Computed values

GW (G₀W₀@PBEsol) gives Ba2S3 in I41md, tetragonal a calculated bandgap of 3.0 eV.
rev-vdW-DF2 predicts that the (10-11) face of silicon dicarbide in P-3m1, trigonal (11.9 Å slab) has a calculated bandgap of 0.0 eV.
HSE06@PBE gives the (11-20) face of ZnMgTe2 in P3m1, trigonal (4.5 Å slab) a calculated bandgap of 3.5 eV.
In the lab, GaS (2H hexagonal, P63/mmc) shows a band gap of 2.7 eV (few layers, 5 layers, spectroscopic imaging ellipsometry). LDA gives a free-standing 2D crystal of β-gallium(II) sulfide (layer number N = 1) a calculated bandgap of 2.4 eV.
LDA predicts that TaYBr3Cl5 in P1, triclinic has a calculated bandgap of 1.4 eV.
Experimentally, bulk ZrSSe (alloy, P-3m1) has a band gap of 1.32 eV (optical absorption). HSE06@PBE gives a free-standing 2D crystal of ZrSSe in P3m1, trigonal (thickness of 3 layers) a calculated bandgap of 1.5 eV.
MS2 gives a sheet of VAsBr in P3m1 (1 layer) (remark: doubtful: so small a gap may close between the k-points) a calculated bandgap of 0.0 eV.
In experiments on bulk Li2GeO3 (Cmc21), the optical gap is 6.0 eV. HSE06@PBE gives the (100) face of lithium metagermanate in Cmc21, orthorhombic (14.4 Å slab) a calculated bandgap of 5.6 eV.
r²SCAN+D4 gives ZnSb2 in Pa-3 a calculated bandgap of 0.0 eV.
Experimentally, TaNO (P21/c) has a band gap of 2.5 eV (approximate value). r²SCAN+D3(BJ)-ATM gives baddeleyite-type TaNO a calculated bandgap of 2.3 eV.
HSE06@PBE predicts that zirconium nitride bromide in Pmmn, orthorhombic has a calculated bandgap of 3.1 eV.
AM05 predicts that the (100) face of GaIn4PAs4 in I-4m2, tetragonal (4.2 Å slab) has a calculated bandgap of 1.4 eV.
PBE+D3(BJ) gives GaAl2P2As in P3m1, trigonal a calculated bandgap of 1.3 eV.
r2SCAN predicts that MgHgCdTe3 in Imm2, orthorhombic has a calculated bandgap of 1.0 eV.
Experiment gives bulk TiGe2 (Fddd) a band gap of 0 eV (metallic, no gap). PBE predicts that the (001) face of C54 titanium digermanide (10.9 Å slab) has a calculated bandgap of 0.0 eV.
When bulk In2Zn2S5 (hexagonal, P63mc) is measured, the optical gap is 2.5 eV (300 K, from fundamental absorption edge). r²SCAN+D3(BJ) predicts that a free-standing 2D crystal of In2Zn2S5 in P63mc, hexagonal (layer number N = 1) has a calculated bandgap of 0.0 eV.